First-principles data

## ErTi2Ga4 (I4/mmm), +1.5% biaxial strain in the (001) plane
GGA-PBEsol results
atomic volume: 17.4 Å3/atom
observed: unstrained ErTi2Ga4 (I4/mmm): volume = 17.57 Å³/atom (diffraction)

## MoO3 (P6/mmm)
PBEsol+SOC results
atomic volume: 10.5 Å3/atom
observed: MoO3 (Pnma): volume = 12.68 Å³/atom (diffraction)

## K4F3Br (Pmmm)
SOGGA11 results
atomic volume: 31.3 Å3/atom

## PbMg4Se2Te3 (I-4m2)
PET-OMat-S (machine-learned potential) results
atomic volume: 33.6 Å3/atom

## Hf5MoNi4 (P4/mmm)
HISS results
atomic volume: 16.4 Å3/atom

## zirconium tungsten molybdenum carbide ZrW2MoC4 (C2/m)
MACE-MPA-0 (machine-learned potential) results
atomic volume: 11.1 Å3/atom

## ErAlP2O8 (I-4m2)
SevenNet-0 (machine-learned potential) results
atomic volume: 10.7 Å3/atom

## LiGaS2 (I-42d)
PET-OMat-S+D3(BJ) (machine-learned potential) results
atomic volume: 19.5 Å3/atom
observed: LiGaS2 (Pna21): volume = 20.01 Å³/atom (diffraction)

## Ta-V compound TaV7 (I4/mmm), at 12 GPa
HISS results
atomic volume: 12.9 Å3/atom

## indium manganese zinc fluoride In2MnZnF6 (Fm-3m)
MACE-MPA-0 (machine-learned potential) results
atomic volume: 15.6 Å3/atom

## Y-Pd-Zn compound Y3PdZn2 (P4/mmm), +2.4% uniaxial strain along [001]
PET-OMat-S (machine-learned potential) results
atomic volume: 22.7 Å3/atom

## Pd-Al compound Pd7Al (I4/mmm)
EAM (force field) results
atomic volume: 14.9 Å3/atom

## PbFCl-type BaFBr
GGA-PBEsol results
atomic volume: 24.7 Å3/atom
observed: volume = 25.20 Å³/atom (diffraction)

## Mg2Co2Ge (P4/mbm)
HSE results
remark: doubtful
atomic volume: 15.9 Å3/atom

## palladium germanide Pd2Ge3 (P6_3/mmc)
HSEsol results
atomic volume: 17.0 Å3/atom

## mercury cadmium sulfide HgCd6S7 (R3m)
GGA-PBEsol results
atomic volume: 24.9 Å3/atom

## MnCoPd2Ni2 (P2/m)
PET-OMat-S (machine-learned potential) results
atomic volume: 12.8 Å3/atom

## Sn4GeTe5 (I4), +1% biaxial strain in the (001) plane
GGA-PBEsol results
atomic volume: 30.6 Å3/atom

## CO2-III (Cmce), +0.75% biaxial strain in the (010) plane
PET-MAD-S 1.6+D3(BJ) (machine-learned potential) results
atomic volume: 14.3 Å3/atom
observed: unstrained CO2 (Pa-3): volume = 14.82 Å³/atom (150 K, diffraction)

## Sn2Zn2P3Sb (C2)
GGA-PBEsol results
atomic volume: 24.2 Å3/atom

## Zn2GeSn3O6 (Cm)
GGA-PBEsol results
atomic volume: 16.2 Å3/atom

## calcium hafnium titanium oxide Ca2HfTiO6 (P4/mcc)
optB88-vdW results
atomic volume: 12.2 Å3/atom

## lanthanum copper oxide La2Cu2O5 (Pbam), +1.6% biaxial strain in the (100) plane
HSE results
atomic volume: 12.6 Å3/atom
observed: unstrained La2Cu2O5 (Pbam): volume = 12.53 Å³/atom (diffraction)

## Ga2InBN4 (P-4m2)
MACE-MPA-0 (machine-learned potential) results
atomic volume: 10.8 Å3/atom

## φ-In2Ag, +0.5% uniaxial strain along [110]
r²SCAN results
atomic volume: 22.4 Å3/atom
observed: unstrained In2Ag (I4/mcm): volume = 22.17 Å³/atom (diffraction)

## yttrium titanium nitride Y5Ti3N8 (R-3m), -1.6% uniaxial strain along [1-100]
N12 results
atomic volume: 11.9 Å3/atom

## molybdenum vanadium rhenium sulfide Mo2VReS8 (Imm2)
r2SCAN+D3(BJ) results
atomic volume: 17.5 Å3/atom

## tin silicide Sn3Si2 (R-3m), at 2 GPa
r²SCAN results
atomic volume: 27.8 Å3/atom

## Mg-Pt-Ga compound Mg3Pt3Ga2 (Immm)
GGA-PBEsol results
atomic volume: 15.4 Å3/atom

## lithium aluminum zirconium oxide LiAlZr2O6 (Pmm2)
SevenNet-l3i5 (machine-learned potential) results
atomic volume: 13.3 Å3/atom

## Pb6SSeTe4 (Cm), -3% biaxial strain in the (100) plane
GGA-PBEsol results
atomic volume: 29.5 Å3/atom

## Re-Cu-Zn compound ReCu2Zn (P4/mmm)
GGA-PBEsol results
atomic volume: 12.6 Å3/atom